Calculated properties

triclinic Te2O3F2 in No. 2, under biaxial strain of +2% in the (001) plane by r2SCAN+D3(BJ) → unit cell dimension b 6.367 Å, c 6.809 Å, calculated density 5.446 g/cm³, average distance from each atom to its closest neighbor 1.914 Å, shortest O–neighbor distance in the first coordination shell 1.882 Å, maximum first-shell bond length around oxygen 2.127 Å [experiment: Te2O3F2 (P-1): a = 5.153, b = 6.257, c = 6.888 Å (single crystal, single-crystal X-ray diffraction, on the paper's own axes)]
orthorhombic BiN2F5 in No. 71 by r2SCAN+D3(BJ) (remark: doubtful) → unit cell dimension b 7.406 Å, c 8.903 Å